{"formula": "Fe3Cu", "sg": "I4/mmm", "xc": "TM", "calculated band gap [eV]": 0.00}
{"formula": "MgSe", "sg": "P4₂/mnm", "case": "sheared by +2.25% between the [001] and [110] axes", "xc": "DFT (PBEsol)", "calculated band gap [eV]": 2.50, "measured": "unstrained MgSe (zinc blende, F-43m): band gap = 4.05 eV (300 K)"}
{"formula": "CuGaS₂", "sg": "R3̄m", "xc": "DD-PBE0", "calculated band gap [eV]": 1.49, "measured": "CuGaS2 (chalcopyrite, I-42d): band gap = 2.44 eV"}
{"formula": "RbK₂OCl", "sg": "P4/mbm", "xc": "v2-sregTM", "calculated band gap [eV]": 0.87}
{"formula": "RaSrSTe", "sg": "R3m", "case": "lattice fixed to that of BaSrSTe", "xc": "hybrid DFT (HSE06)", "calculated band gap [eV]": 2.41}
{"formula": "Ca₃Ti₂O₇", "sg": "I4/mmm", "case": "lattice fixed to that of Sr₃Ti₂O₇", "xc": "hybrid DFT (HSE06)", "calculated band gap [eV]": 3.35, "measured": "unstrained Ca3Ti2O7 (Cmc21): band gap = 3.94 eV (single crystal, 300 K, optical absorption)"}
{"formula": "HgCd₃STe₃", "sg": "P3m1", "xc": "hybrid DFT (HSE06)", "calculated band gap [eV]": 0.64}
{"formula": "InSnF5", "sg": "Immm", "case": "+1.5% biaxial strain in the (001) plane, other dimensions held", "xc": "DD-RSH-CAM", "calculated band gap [eV]": 5.07}
{"formula": "Nb₁₁Fe", "sg": "Immm", "xc": "hybrid DFT (HSE06)", "calculated band gap [eV]": 0.00}
{"formula": "NbRu₂", "sg": "Immm", "xc": "hybrid DFT (HSE06)", "calculated band gap [eV]": 0.00}
{"formula": "LiLuSTe", "sg": "P3m1", "xc": "HISS", "calculated band gap [eV]": 2.80}
{"formula": "BaCuO₄", "sg": "P1̄", "xc": "DFT (r2SCAN)", "calculated band gap [eV]": 0.89}